Na3Cd2IrO6 (C2/m): theory against experiment

### Volume
| source | value | notes |
|---|---|---|
| expt. | 12.34 Å³/atom | diffraction |
| PBE | 12.91 Å³/atom | calculated |
| r2SCAN | 12.33 Å³/atom | calculated |